Calculated properties

optB88-vdW predicts that La2S3 (R-3c) has a V/N of 29.8 Å³ per atom. In the lab, La2S3 (Pnma) shows a volume of 25.78 Å³/atom (diffraction).
PBEsol gives Mg3CdS4 (Cmmm) a lowest zone-center optical phonon frequency (negative if imaginary) of 84.42 cm-1, an isotropic average of the lattice thermal conductivity tensor at 300 K of 4.925 W/(m K) and a κ$_l$,avg (300 K, no isotope scattering) of 4.980 W/(m K).
r2SCAN gives Cs2TlCl3 (Immm) (+1.5% biaxial strain in the (001) plane) (remark: without LO-TO splitting) a highest optical phonon frequency at Γ of 128 cm-1.
PET-MAD-S 1.6 (machine-learned potential) predicts that monoclinic Sn$_2$SiGe$_3$ (Cm, monoclinic) has a V/N of 26.2 Å³ per atom.